Calculated properties

Ca₃LaY₃O₉ (R3)
functional: MACE-MPA-0+D3(BJ) (machine-learned potential)
remark: without LO-TO splitting
highest-frequency Γ mode without LO–TO splitting: 599 cm-1

TiMnRhGe (F4̄3m), -0.8% (001) biaxial strain
functional: MACE-MPA-0 (machine-learned potential)
volume per atom: 13.6 A^3/atom

MgCu2Ga (P4/mmm)
functional: HSE06
elastic constant C13: 77.34 GPa
elastic constant C33: 90.95 GPa
elastic constant C44: 63.75 GPa
VRH Poisson's ratio: 0.304
polycrystalline longitudinal sound velocity: 4.630 km/s
polycrystalline shear wave velocity: 2.456 km/s

VTiSiGe₃ (C2)
functional: HSE06
remark: doubtful: it includes the strain energy of another functional's geometry
formation enthalpy: -0.34 eV per atom

ScZrRuCo (F4̄3m), using the ScZrRuIr cell parameters
functional: r²SCAN+SOC
largest local spin magnetic moment μ_spin: 1.308 Bohr magnetons
highest atom-resolved orbital moment m_L in absolute value: 0.043 Bohr magnetons

LaAuAl5 (P4/mmm)
functional: HSE06
electronic density of states near the Fermi level (within about 0.2 eV): 0.255 states/eV per atom

Sr₂Fe₂OS₂Br₂ (I4/mmm)
functional: PBEsol
electronic density of states near the Fermi level (within about 0.2 eV): 0.478 states/eV per atom
near-E_F spin polarization: -61.40 %
largest local spin magnetic moment μ_spin: 3.260 Bohr magnetons

Hg₃S₂Se (C2/c)
functional: rev-vdW-DF2
minimum optical phonon frequency ω_min at the Γ point (imaginary modes negative): -25.22 cm-1

Ag2NaNbSe4 (I-42m), on the lattice of K2NaNbSe4
functional: r2SCAN
minimum optical phonon frequency ω_min at the Γ point (imaginary modes negative): -71.85 cm-1

BSiAsN4 (R3)
functional: HSE06
volume per atom: 12.8 A^3/atom

TiCu₂Al₂ (I4/mmm)
functional: r2SCAN
volume per atom: 14.0 A^3/atom

CsCuC2 (P4/mmm)
functional: HISS+SOC
remark: without LO-TO splitting
highest-frequency Γ mode without LO–TO splitting: 2090 cm-1
experiment: CsCuC2 (P42/mmc): highest zone-centre phonon 1945 cm⁻¹ (powder, Raman)

NbNi₂Cu (P4/mmm), using the NbIr₂Cu cell parameters
functional: HSE06
magnetization M: 0.55 μB per atom

Al₆P₃SbAs₂ (Cm)
functional: PBEsol
remark: doubtful
total (electronic + ionic) dielectric constant: 11.6

Cd2Zn2S3Se (Cmm2), +3.6% uniaxial strain along [010]
functional: r²SCAN0
calculated band-gap energy: 3.10 eV

TaMoIr₂ (Cmmm)
functional: r²SCAN-L
formation enthalpy: -0.45 eV per atom